According to DFT-PBEsol, the (001) face of Sr$_{3}$SiO (Pnma, no. 62) (t$_{film}$ = 14.1 Å) has a surface energy of 0.63 J/m2.
At the DFT (r2SCAN) level, a neutral nitrogen interstitial defect in Pd$_{3}$Ni$_{3}$Ge$_{2}$Si (P31m, no. 157) (27 atoms/cell) shows a density of states within about 0.4 eV of the Fermi level of 0.315 states/eV per atom.
At the DFT (r2SCAN) level, a ruthenium-on-silver substitution in orthorhombic silver aluminate (1 out of 8) shows a substitution energy of 2.54 eV.
At the DFT-PBEsol level, a film, in (100) orientation, of HfZrTa$_{2}$Si$_{2}$ (thickness ≈ 8 Å, Mo substituted for the outermost Ta) shows a work function of 4.29 eV.
According to DFT (r2SCAN), Sc$_{5}$Sb$_{4}$Bi (Immm, no. 71) has a density of states within about 0.4 eV of the Fermi level of 0.167 states/eV per atom.
According to hybrid DFT (HSE06), the (010) face of KCN (potassium cyanide) (Cc, no. 9) (t$_{film}$ = 4.4 Å) has an ionization potential of 7.65 eV.
According to DFT-PBEsol, TiTa2Mo3 (P4/mmm) (remark: without LO-TO splitting) has a highest zone-center phonon of 273 cm-1.
According to DFT (r2SCAN), the neutral indium vacancy (site 1 of 3) in Ca$_{2}$CoIn$_{8}$ (P4/mmm, no. 123) (33-atom host supercell, chemical potentials taken from the elemental phases) (remark: doubtful) has a formation energy of 0.83 eV.
At the optB88-vdW level, the (110) face of Zr$_{2}$AuB$_{2}$ (Cmmm, no. 65) (t$_{film}$ = 12.2 Å) shows a density of states within about 0.2 eV of the Fermi level of 0.501 states/eV per atom.
At the DFT-PBEsol level, an aluminum-on-indium substitution in L12 UIn$_{3}$ (1 out of 24) shows a lattice constant a of 4.546 Å, a mean distance from the doped site to its 12 nearest neighbours of 3.180 Å and a change in volume per atom of -0.798 %.
According to PET-OMat-S (machine-learned potential), a titanium-on-scandium substitution in K$_{3}$ScCl$_{6}$ (R-3, no. 148) (1 out of 4) has a substitution energy of 2.32 eV.
According to hybrid DFT (HSE06), an indium-on-cobalt substitution in double perovskite La$_{2}$CoPtO$_{6}$ (1 out of 4) (remark: doubtful: the run may have ended in a false, metastable or unconverged electronic or spin state) has a calculated widest gap near the Fermi level of 1.924 eV and a calculated gap between filled and empty levels of 0.000 eV.
At the HSE06+D3 level, AsP5 (Cm) shows a calculated band gap of 0.84 eV.
At the DFT (LDA) level, the (11-20) face of LaCuS$_{2}$ (P3m1, no. 156) (t$_{film}$ = 12.1 Å) shows an ionization potential of 4.18 eV.
At the SevenNet-0+D3(BJ) (machine-learned potential) level, a cadmium-on-bismuth substitution in Ca$_{2}$Bi$_{2}$Se$_{5}$ (P-3m1, no. 164) (1 out of 8) shows a substitution energy of 0.17 eV.
According to DFT-PBEsol, neutral antisite molybdenum on the tantalum sublattice (next to 8 Ta) in Ta$_{7}$Mo (P-1, no. 2) (32 atoms/cell) has a density of states within about 0.4 eV of the Fermi level of 1.165 states/eV per atom.
At the DFT-PBEsol level, the (001) face of Bi$_{2}$O$_{2}$S (bismuth oxysulfide) (Pnnm, no. 58) (t$_{film}$ = 7.6 Å) shows an ionization potential of 4.97 eV.
At the HISS level, the (010) face of TiVO$_{4}$ (P2$_{1}$/m, no. 11) (t$_{film}$ = 9.2 Å) shows a largest spin moment on one atom of 0.802 μB.
According to hybrid DFT (HSE06), MgPt$_{2}$In (I4/mmm, no. 139) has a density of states within about 0.2 eV of the Fermi level of 0.193 states/eV per atom and a mean Fermi velocity of 12.60 10⁵ m/s.
At the PBEsol+U level, the (110) surface of Ag2PdCoF6 (P-1) (6.4 Å film) (remark: doubtful: it includes the strain energy of another functional's geometry) shows a surface energy of 0.80 J/m2.
According to r²SCAN+D4, SbSeCl (P6$_{3}$mc, no. 186) has a calculated widest gap near the Fermi level of 1.163 eV and a calculated gap between filled and empty levels of 1.163 eV.
At the DFT (LDA) level, ordered MgTe$_{0.75}$Se$_{0.25}$ (Pm-3m, no. 221) shows an onset of strong absorption (10 per μm) of 2.575 eV, a reflectance at 589 nm of 32.04 %, a refractive index at 589 nm of 3.607, an extinction coefficient at 589 nm of 0.068, a refractive index at 193 nm of 1.401 and an extinction coefficient at 193 nm of 2.691.
According to PET-MAD-S 1.6 (machine-learned potential), Nb$_{2}$PtAl$_{3}$ (P6$_{3}$/mmc, no. 194) has a shear modulus (Hill average) of 110.1 GPa, a Young's modulus (Hill average) of 270.8 GPa, an elastic constant C11 of 302.4 GPa, an elastic constant C12 of 74.19 GPa, an elastic constant C13 of 97.02 GPa and an elastic constant C33 of 371.4 GPa.
According to DFT-PBEsol, a tin-on-silicon substitution in Ag$_{2}$CdSiS$_{4}$ (Pmn2$_{1}$, no. 31) (1 out of 4) has a calculated widest gap near the Fermi level of 0.833 eV and a calculated gap between filled and empty levels of 0.833 eV. In experiments on undoped Ag2CdSiS4 (Pmn21), the band gap is 2.56 eV (powder, diffuse reflectance).